First-principles data

Cu2InGaO4 (space group #164) was studied in DFT-r2SCAN (remark: without LO-TO splitting), where its top zone-centre optical mode equals 739 cm⁻¹.
ZnSc2PbO6 (space group P-6m2) was studied in SevenNet-l3i5 (machine-learned potential) (remark: without LO-TO splitting), where its top zone-centre optical mode equals 636 cm⁻¹.
Within DFT-PBEsol, ThTc2Si2 (space group #139) (-1.6% (001) biaxial strain) (remark: without LO-TO splitting) is found to have a top zone-centre optical mode of 386 cm⁻¹.
RuNi2Pb (space group #225) was studied in DFT-PBEsol (remark: without LO-TO splitting), where its top zone-centre optical mode equals 178 cm⁻¹.
Y3InN4 (space group #139) was studied in MACE-MPA-0 (machine-learned potential) (remark: without LO-TO splitting), where its top zone-centre optical mode equals 451 cm⁻¹.
GaAlCO (space group #156) (uniaxial [0001] strain of +2.4%) was studied in DFT-PBEsol (remark: without LO-TO splitting), where its top zone-centre optical mode equals 660 cm⁻¹.
antiperovskite Ca3PbO (space group Pm-3m) was studied in rSCAN (remark: doubtful: the differences between the cells may be largely numerical noise or rounding; without LO-TO splitting), where its top zone-centre optical mode equals 283 cm⁻¹.
In2Al2SbAs3 (space group #160) was studied in GFN1-xTB (tight binding) (remark: without LO-TO splitting), where its top zone-centre optical mode equals 323 cm⁻¹.
ZrSSe (space group #12) (+1.5% strain along the [010] axis, no transverse cell relaxation) was studied in PET-OMat-S+D3(BJ) (machine-learned potential) (remark: without LO-TO splitting), where its top zone-centre optical mode equals 310 cm⁻¹.
wurtzite CdS (space group P63mc) was studied in optB88-vdW (remark: without LO-TO splitting), where its top zone-centre optical mode equals 290 cm⁻¹. Measurements on CdS (F-43m) find a highest zone-centre phonon of 246 cm⁻¹ (film, 4.1 nm, 100 K, in situ resonant Raman).
Within PET-OMat-S (machine-learned potential), ordered Ga0.5Al0.5N (space group #156) (-2% (0001) biaxial strain) (remark: without LO-TO splitting) is found to have a top zone-centre optical mode of 706 cm⁻¹.
Within DFT (LDA), ScRe6Ge6 (space group #191) (remark: without LO-TO splitting) is found to have a top zone-centre optical mode of 301 cm⁻¹.
Within PET-OMat-S (machine-learned potential), BaMgCd4Sb4 (space group #10) (remark: without LO-TO splitting) is found to have a top zone-centre optical mode of 147 cm⁻¹.
Within DFT-PBE, a sheet of MoSSe (remark: without LO-TO splitting) is found to have a top zone-centre optical mode of 373 cm⁻¹.
InLiO (space group #123) was studied in DFT-PBEsol (remark: without LO-TO splitting), where its top zone-centre optical mode equals 368 cm⁻¹.
Within PET-OMat-S (machine-learned potential), Li3NbS4 (space group P-43m) (+2.25% biaxial strain in the (001) plane) (remark: without LO-TO splitting) is found to have a top zone-centre optical mode of 466 cm⁻¹.
Within SevenNet-l3i5 (machine-learned potential), Ba2TiPbO6 (space group Amm2) (remark: without LO-TO splitting) is found to have a top zone-centre optical mode of 658 cm⁻¹.
Within r2SCAN+D3(BJ)-ATM, rock-salt CaO (space group Fm-3m) (+3% biaxial strain in the (001) plane, other dimensions held) (remark: without LO-TO splitting) is found to have a top zone-centre optical mode of 296 cm⁻¹. As measured, unstrained CaO (Fm-3m) has a highest zone-centre phonon of 311 cm⁻¹.
Within SevenNet-l3i5 (machine-learned potential), Pb3Hf2NbO9 (space group #123) (remark: without LO-TO splitting) is found to have a top zone-centre optical mode of 638 cm⁻¹.
L12 Pd3Sn (space group Pm-3m) (+1% uniaxial strain along [111]) was studied in MACE-MPA-0+D3(BJ) (machine-learned potential) (remark: without LO-TO splitting), where its top zone-centre optical mode equals 211 cm⁻¹.
Within DFT-PBEsol, CsKBrI (space group #99) (+2% (100) biaxial strain) (remark: without LO-TO splitting) is found to have a top zone-centre optical mode of 93 cm⁻¹.
Within PET-MAD-S 1.6 (machine-learned potential), PbHgS2 (space group #166) (remark: without LO-TO splitting) is found to have a top zone-centre optical mode of 237 cm⁻¹.
Within PET-OMat-S (machine-learned potential), ordered Ta0.375Nb0.625P (space group #156) (remark: without LO-TO splitting) is found to have a top zone-centre optical mode of 405 cm⁻¹.
Pb2ZrTiO6 (space group #38) was studied in SevenNet-0 (machine-learned potential) (remark: without LO-TO splitting), where its top zone-centre optical mode equals 679 cm⁻¹.